PBEsol predicts that In₃GaO₆ in R3 (-0.8% equibiaxial strain in (101̄0)) has a volume of 11.8 Å³ per atom.
PBE+D3(BJ) gives Sn₃GeSe₈ in P3̄m1 a volume of 24.7 Å³ per atom.
PBEsol predicts that IrAuGe2 in Pmn21 has a volume of 16.6 Å³ per atom.
Measurements on unstrained LiAlO2 (P41212) find a volume of 10.43 Å³/atom (345 K, diffraction). PBEsol+D3 gives α-LiAlO₂ (-2.4% equibiaxial strain in (0001)) a volume of 7.6 Å³ per atom.
PBEsol gives Ba₂Bi₂O₅ in P2₁/c a volume of 18.6 Å³ per atom.
LDA gives In2PAs in P3m1 (+1% biaxial strain in the (0001) plane) a volume of 26.5 Å³ per atom.
WC gives GaAlS3 in R32 a volume of 17.7 Å³ per atom.
PET-MAD-S 1.6 (machine-learned potential) gives In₃GaSe₄ in I422 a volume of 27.2 Å³ per atom.
PET-OMat-S (machine-learned potential) predicts that Pt₂Au₂CdGe in P6̄m2 (under 4.5 GPa) has a volume of 16.9 Å³ per atom.
PBEsol gives InGa3P2As2 in Pmm2 (-0.5% biaxial strain in the (001) plane) a volume of 22.5 Å³ per atom.
MS2 predicts that L11 PtCu has a volume of 13.3 Å³ per atom.
MACE-MPA-0 (machine-learned potential) predicts that PbAl₂HfO₆ in Imm2 (-2% equibiaxial strain in (010)) has a volume of 10.8 Å³ per atom.